{"compound": "TiTe2", "space_group": "Pa-3", "method": "rev-vdW-DF2", "volume [Å³/atom]": 26.3, "experiment": "TiTe2 (P-3m1): volume = 26.76 Å³/atom (diffraction)"}
{"compound": "ordered GeSe0.5Te0.5", "space_group": "No. 31", "method": "rev-vdW-DF2", "volume [Å³/atom]": 25.9}
{"compound": "YCuNiGe2", "space_group": "No. 119", "method": "MACE-MPA-0 (machine-learned potential)", "volume [Å³/atom]": 16.6}
{"compound": "SeOCl2", "space_group": "P21/m", "method": "r²SCAN+D3(BJ)", "remark": "doubtful: two programs disagree under rev-vdW-DF2", "volume [Å³/atom]": 24.5}